Calculated properties

Compound	Symmetry	Functional	Result	observed
Sr2NiIr3Sn4	P-4m2	r2SCAN meta-GGA	N(EF) including spin-orbit coupling 0.69 per eV per atom	-
alpha-cadmium tellurite	-	r2SCAN meta-GGA	ΔEf -1.2 eV/atom	CdTeO3 (amorphous): formation enthalpy = -618 kJ/mol
VAl2GaO6	R3	r2SCAN+U	second-order elastic constant C11 426 GPa; second-order elastic constant C12 191 GPa; second-order elastic constant C13 133 GPa; second-order elastic constant C33 395 GPa; second-order elastic constant C44 106 GPa; second-order elastic constant C14 15.0 GPa	-
RuBiBa2O6	Fm-3m	r2SCAN meta-GGA	atomic volume 15 Å³/atom	RuBiBa2O6 (Cmcm): volume = 15.85 Å³/atom (293 K, diffraction)
FeCoS2	Aem2	r2SCAN+rVV10 shifted to the HSE06 gap	calculated offset of the absorption onset above the band gap 0.00 eV; photon energy hν at the 10 per micron onset of direct absorption 1.92 eV; α at 589 nm (direct transitions only) 34 per μm; ideal solar cell efficiency for a 0.5 μm thick absorber with direct absorption only 24.9 %	-
TaW3Mo4	Immm	r2SCAN meta-GGA	real part of the dielectric function at 633 nm 0.14; ε2 at 633 nm 28	-
ZnEuRbS3	Cmcm	r2SCAN+rVV10	volume magnetization μ0M 0.45 T; spin polarisation at the Fermi level 100 %	-
AlZnPS	R3m	r2SCAN shifted to the HSE06 gap	photon energy hν at the 1 per micron onset of direct absorption 3.44 eV; calculated offset of the absorption onset above the band gap 0.44 eV; photon energy hν at the 10 per micron onset of direct absorption 4.47 eV; α at 589 nm (direct transitions only) 0.00 per μm; ideal solar cell efficiency for a 0.5 μm thick absorber with direct absorption only 1.6 %	-
C9H13NO3S2	Pmn2_1	r2SCAN+rVV10	closest C–H contact distance 1.08 Å; nearest-neighbour C–C distance 1.39 Å; closest O–S contact distance 1.46 Å; closest C–N contact distance 1.49 Å; closest C–S contact distance 1.77 Å	-
Y2Cu3AlGe4	P-4m2	r2SCAN meta-GGA	R(450 nm) 52 %; R(550 nm) 54 %; R(633 nm) 54 %; R(650 nm) 54 %	-
VAlCa2O6	C2/m	r2SCAN meta-GGA	energy above the convex hull 49 meV atom⁻¹; energy of cohesion 6.06 eV/atom; ρ 4.11 g cm⁻³	-
ScBi2NaO6	R3	r2SCAN shifted to the HSE06 gap	n⊥c (λ = 589 nm) 2.58; RI at 589 nm (along c) 2.68	-
In2BaCs2I6	C2/m	r2SCAN+rVV10	energy above the convex hull 110 meV atom⁻¹; energy of cohesion 2.93 eV/atom; ρ 4.08 g cm⁻³; formation enthalpy with spin-orbit coupling -1.299 eV/atom	-
InY3O6	Cmc2_1	r2SCAN shifted to the HSE06 gap	photon energy hν at the 1 per micron onset of direct absorption 4.19 eV; calculated offset of the absorption onset above the band gap 0.14 eV; photon energy hν at the 10 per micron onset of direct absorption 4.76 eV; α at 589 nm (direct transitions only) 0.00 per μm; ideal solar cell efficiency for a 0.5 μm thick absorber with direct absorption only 0.0 %	-
tetragonal hafnium dioxide	-	r2SCAN+SOC	energy separation of the spin-split valence bands 0.00 meV; valence-band spin-splitting coefficient α 0.00 eV Å; energy separation of the spin-split conduction bands 0.00 meV; spin-splitting strength α in the conduction band 0.00 eV Å	-
PtY8Se3S4	R-3m	r2SCAN meta-GGA	4d-projected electron count per Y site in the occupied bands 2.2; 5d-projected electron count per Pt site in the occupied bands 8.9; centre of gravity of the occupied Pt 5d states with respect to the Fermi energy -3.74 eV; 4p-projected electron count per Se site in the occupied bands 4.6; centre of gravity of the occupied Se 4p states with respect to the Fermi energy -4.91 eV; 3p-projected electron count per S site in the occupied bands 4.7	-
C3H6ClN3O4	Cmc2_1	r2SCAN+rVV10 shifted to the HSE06 gap	photon energy hν at the 1 per micron onset of direct absorption 3.88 eV; calculated offset of the absorption onset above the band gap 0.15 eV; photon energy hν at the 10 per micron onset of direct absorption 5.49 eV; α at 589 nm (direct transitions only) 0.00 per μm; ideal solar cell efficiency for a 0.5 μm thick absorber with direct absorption only 0.1 %	-
Co2Rh	Cm	r2SCAN meta-GGA	atomic volume 12 Å³/atom	-
YCu2Al	R-3m	r2SCAN meta-GGA	atomic volume 17 Å³/atom	-
Ag(AsF6)2	P-1	r2SCAN+rVV10	average Bader volume of Ag 14.9 Å^3; average Bader volume of As 5.1 Å^3; average Bader volume of F 13.6 Å^3	-
HgSiPH	P3m1	r2SCAN+rVV10	ΔEf 0.0 eV/atom	-
C6H10N8O8Zn3	P21/c	r2SCAN+rVV10	energy above the convex hull 172 meV atom⁻¹; energy of cohesion 4.50 eV/atom; ρ 2.45 g cm⁻³	-
ZnSc4C2Sb	P-6m2	r2SCAN meta-GGA	ε″ (interband, 3 eV) 9.3; ε″ (interband, 5 eV) 6.2	-
RuCoMg2Sb2	Ibam	r2SCAN meta-GGA	EFG tensor eigenvalue Vzz for Mg -0.68 ×10²¹ V/m²; asymmetry parameter of the electric field gradient at Mg 0.01; absolute value of the nuclear quadrupole coupling constant of magnesium 3.27 MHz; Mg NQR frequency ν_NQR (highest line) 0.980 MHz; EFG tensor eigenvalue Vzz for Co -2.97 ×10²¹ V/m²; asymmetry parameter of the electric field gradient at Co 0.08	-